{"compound": "NaBiO2", "space_group": "C2/c", "method": "r²SCAN", "bulk modulus [GPa]": 48}
{"compound": "BeAl2S4", "space_group": "I-42m", "method": "diffusion Monte Carlo on cohesion (with LDA's fixed nodes)", "cohesive energy E_coh from diffusion quantum Monte Carlo [eV atom⁻¹]": 4.48}
{"compound": "beta-MnO2", "space_group": "P42/mnm", "lab value": "ordered moment = 2.34 μB (for Mn)", "method": "r²SCAN", "largest atomic magnetic moment [Bohr magnetons]": 2.39, "net magnetization [T]": 0.00, "energy change from FM to the most stable non-FM ordering [meV per magnetic atom]": -59}
{"compound": "cubic MnTi", "space_group": "No. 221", "method": "PBEsol+DMFT at 600 K with a fixed double counting", "proportion of states on the magnetic ions at the poorer edge of the DMFT band gap, defined as 0 if the gap is absent or set by a broad band [%]": 0.00, "mean persistent Mn moment (DMFT) [Bohr magnetons]": 0.64}
{"compound": "Be4Te3Se", "space_group": "I-42m", "method": "r²SCAN", "shear modulus μ [GPa]": 46, "E-modulus [GPa]": 111}
{"compound": "tetragonal NiRbAs", "space_group": "No. 129", "method": "r²SCAN", "shear modulus μ [GPa]": 6, "E-modulus [GPa]": 16}
{"compound": "triclinic CuGd3O6", "space_group": "No. 2", "method": "r2SCAN+U", "net spin moment [Bohr magnetons per atom]": 0.00}
{"compound": "orthorhombic Zn4RuZr", "space_group": "No. 63", "system": "(112) surface plane", "method": "r²SCAN", "specific surface energy [J/m²]": 1.02}
{"compound": "hexagonal NiMg2", "system": "(11-22) surface plane, spin-unpolarized", "method": "r²SCAN", "work function [eV]": 3.84}
{"compound": "orthorhombic FeB", "space_group": "No. 63", "lab value": "FeB (Pnma): band gap = 0 eV (a metal, no gap)", "method": "r2SCAN+DMFT at 600 K with a fixed double counting, paramagnetic", "Eg (DMFT, paramagnetic) [eV]": 0.0, "maximum DMFT instantaneous local moment √⟨m_z²⟩ [Bohr magnetons]": 1.88, "largest screened local moment along one axis from paramagnetic DMFT [Bohr magnetons]": 0.89}
{"compound": "MgMnTi2O6", "space_group": "R3", "method": "r2SCAN+U", "largest atomic magnetic moment [Bohr magnetons]": 4.14, "net magnetization [T]": 0.00, "energy change from FM to the most stable non-FM ordering [meV per magnetic atom]": -3}
{"compound": "orthorhombic AlCrNb", "space_group": "No. 38", "method": "r²SCAN", "computed band-gap energy [eV]": 0.00}
{"compound": "trigonal Ga2Mg2Te5", "space_group": "No. 164", "system": "start: HSE06", "method": "G0W0 from HSE06", "min. Eg^dir (G0W0, HSE06 start) [eV]": 1.10, "minimum direct gap minus fundamental gap (G0W0 on HSE06) [eV]": 0.00}
{"compound": "orthorhombic ZrP2O7", "space_group": "No. 58", "method": "HSE06", "heat of formation [eV atom⁻¹]": -2.79}
{"compound": "tetragonal RuLi4H5", "space_group": "No. 87", "system": "(101) surface plane", "method": "r²SCAN", "specific surface energy [J/m²]": 0.53}
{"compound": "orthorhombic AlGa3N4", "space_group": "No. 31", "method": "r²SCAN", "density [g/cm³]": 5.45, "formation energy ΔEcp relative to the most competing phases [meV atom⁻¹]": 2, "atomization energy per atom [eV atom⁻¹]": 4.80}
{"compound": "hexagonal perovskite Ta4Ba5O15", "method": "r²SCAN", "r2SCAN high-frequency relative permittivity": 4.39}
{"compound": "Ga4V2O9", "space_group": "P-3c1", "method": "HSE06", "computed smallest direct band-gap energy Eg,dir [eV]": 2.49, "density [g/cm³]": 5.92, "formation energy ΔEcp relative to the most competing phases [meV atom⁻¹]": 50}
{"compound": "orthorhombic C6ON2S4F", "space_group": "No. 36", "method": "r2SCAN+rVV10", "remark": "the magnetic order is undecided", "largest atomic magnetic moment [Bohr magnetons]": 0.08, "net magnetization [T]": 0.04, "spin polarization ratio at the Fermi energy (absolute value) [%]": 27}
{"compound": "CuInSiTe4", "space_group": "I-4", "method": "r2SCAN+rVV10", "density [g/cm³]": 5.51, "formation energy ΔEcp relative to the most competing phases [meV atom⁻¹]": 18, "atomization energy per atom [eV atom⁻¹]": 3.31}
{"compound": "monoclinic Pr2PbGe2S8", "space_group": "No. 9", "method": "GW (G0W0 from HSE06)", "remark": "4f levels left out", "computed band-gap energy [eV]": 3.63}
{"compound": "orthorhombic In5P3S3", "space_group": "No. 25", "method": "GW (G0W0 from HSE06)", "computed band-gap energy [eV]": 2.04}
{"compound": "Mg2TaN3", "space_group": "C2/c", "method": "r²SCAN", "net spin moment [Bohr magnetons per atom]": 0.00}
{"compound": "MgSn2O5", "space_group": "Cmcm", "method": "HSE06", "computed band-gap energy [eV]": 3.60}
{"compound": "α-La", "method": "r²SCAN", "heat of formation [eV atom⁻¹]": 0.00}
{"compound": "BaCO3", "space_group": "R-3c", "lab value": "BaCO3 (Pnma): volume = 15.19 Å³/atom (diffraction)", "method": "r²SCAN", "atomic volume [A^3/atom]": 17.1}
{"compound": "trigonal SnTi2O6", "space_group": "No. 162", "system": "(10-11) surface plane", "method": "r2SCAN+U+rVV10", "ionisation energy [eV]": 7.61}
{"compound": "margarite (CaAl4Si2O12H2)", "lab value": "density = 3.03 g/cm³ (margarite)", "method": "r²SCAN", "density [g/cm³]": 3.08, "formation energy ΔEcp relative to the most competing phases [meV atom⁻¹]": -1, "atomization energy per atom [eV atom⁻¹]": 6.04}
{"compound": "triclinic Cu3Mo2O10H2", "space_group": "No. 2", "lab value": "volume = 12.19 Å³/atom (296 K, diffraction)", "method": "r2SCAN+U", "atomic volume [A^3/atom]": 12.2}
{"compound": "Dy2V2O7", "space_group": "Fd-3m", "method": "r²SCAN", "remark": "4f moments left out", "net spin moment [Bohr magnetons per atom]": 0.18}
{"compound": "orthorhombic Pt3Cs2S4", "space_group": "No. 69", "method": "r²SCAN", "bulk modulus [GPa]": 26}
{"compound": "monoclinic Mn2Se3", "space_group": "No. 12", "method": "r2SCAN+rVV10", "density [g/cm³]": 5.45, "formation energy ΔEcp relative to the most competing phases [meV atom⁻¹]": 6, "atomization energy per atom [eV atom⁻¹]": 3.78, "Fermi-level density of states [per eV per atom]": 0.27}